First-principles data

Task: estimate the DD-RSH-CAM result for Sn3GeSe4 (space group Pm) (-0.75% uniaxial strain along [010]).
Answer: calculated VBM–CBM gap 0.9 eV

Task: estimate the optB88-vdW result for BaCu$_2$GeS$_4$ (space group #152) (+1.6% biaxial (0001) strain at constant perpendicular cell length).
Answer: calculated VBM–CBM gap 1.1 eV
As measured, unstrained BaCu2GeS4 (P3121) has a band gap of 2.49 eV (UV-vis diffuse reflectance).

Task: estimate the GGA-PBEsol result for chalcopyrite Ga$_{0.5}$Al$_{0.5}$As.
Answer: calculated VBM–CBM gap 1.2 eV

Q: What does GGA-PBEsol give for WRuPtPd (space group Pmmm)?
A: The calculated VBM–CBM gap is 0.0 eV.

Q: What does PBEsol+DMFT give for MnNiCu$_2$ (space group #139) (constrained to the MnPtCu$_2$ lattice)?
A: The calculated VBM–CBM gap is 0.0 eV.

Q: What does GGA-PBEsol give for Zn5S2SeTe2 (space group Cm) (+1% biaxial strain in the (001) plane)?
A: The calculated VBM–CBM gap is 1.0 eV.

Task: estimate the GLLB-SC result for Sn$_2$Pb$_2$S$_2$TeSe (space group #6) (uniaxial strain ε = +1.2% along [100]).
Answer: calculated VBM–CBM gap 1.1 eV

Task: estimate the r²SCAN result for CsRbThGeS$_4$ (space group #10).
Answer: calculated VBM–CBM gap 2.0 eV

Q: What does optB88-vdW give for In$_2$PbGeI$_4$Br$_2$ (space group #8)?
A: The calculated VBM–CBM gap is 1.4 eV.

Task: estimate the GW (G0W0 from HSE06) result for LiBaBi (space group P63/mmc) (on the lattice of LiBaSb).
Answer: calculated VBM–CBM gap 1.4 eV

Task: estimate the rVV10 result for Zr$_3$S$_3$SeTe$_2$ (space group #8) (-3% biaxial strain parallel to (001)) (remark: doubtful: the gap is so narrow that the bands may be crossed or inverted).
Answer: calculated VBM–CBM gap 0.0 eV

Task: estimate the GGA-PBEsol result for In$_4$AlAs$_3$Sb$_2$ (space group #160) (-0.75% biaxial strain parallel to (0001)).
Answer: calculated VBM–CBM gap 0.0 eV

Task: estimate the BEEF-vdW result for Sb$_3$Se$_2$ (space group #166).
Answer: calculated VBM–CBM gap 0.0 eV

Q: What does HSE give for NaTlS$_2$ (space group #160)?
A: The calculated VBM–CBM gap is 1.5 eV.

Q: What does DSH give for Al$_4$PAs$_2$Sb (space group #111) (+2.4% [110] uniaxial strain, lateral dimensions fixed)?
A: The calculated VBM–CBM gap is 1.3 eV.

Task: estimate the DD-r2SCANH+SOC result for VFe$_4$AlSi$_2$ (space group #166).
Answer: calculated VBM–CBM gap 0.9 eV

Q: What does HSE give for Heusler Fe$_2$GaV (-2.25% biaxial (001) strain at constant perpendicular cell length) (remark: doubtful)?
A: The calculated VBM–CBM gap is 1.0 eV.

Task: estimate the HSE result for Rb2RuClBr5 (space group I4mm) (on the lattice of Cs2RuClBr5) (remark: doubtful).
Answer: calculated VBM–CBM gap 1.6 eV

Task: estimate the GAM result for fluorite-type nickel disilicide (+3.6% biaxial (111) strain at constant perpendicular cell length).
Answer: calculated VBM–CBM gap 0.0 eV

Q: What does GGA-PBEsol give for Na2PbGeSe4 (space group Cm)?
A: The calculated VBM–CBM gap is 1.3 eV.

Task: estimate the SCAN result for LaNi2P2 (space group I4/mmm).
Answer: calculated VBM–CBM gap 0.0 eV
As measured, it has a band gap of 0 eV (metallic, no gap).

Task: estimate the HSE result for AgIrS2 (space group P-3m1) (on the lattice of NaIrS2).
Answer: calculated VBM–CBM gap 1.3 eV

Task: estimate the r²SCAN result for MgAg$_2$TiSe$_4$ (space group #82) (+0.75% shear deformation between [110] and [001]).
Answer: calculated VBM–CBM gap 1.3 eV

Q: What does HSE give for TiTaSi3C5 (space group P3m1)?
A: The calculated VBM–CBM gap is 0.0 eV.